Calculated properties

formula  symmetry  case  method  remark  result  experiment
HfAsS  P4/nmm  (211) surface  r2SCAN meta-GGA  -  r2SCAN-calculated energy of nondissociative adsorption of H2 -0.23 eV  -
MoO3  Cc  -  G0W0 with spin-orbit coupling  -  calculated band gap 4.21 eV  MoO3 (orthorhombic alpha-MoO3, Pnma): band gap 3.2 eV
(101)-oriented Y2SnSb surface  Cmcm  -  r2SCAN meta-GGA  -  surface formation energy 0.72 J/m2  -
(111)-oriented NbTcTe surface  F-43m  -  r2SCAN meta-GGA  may be polar  surface formation energy 1.66 J/m2  -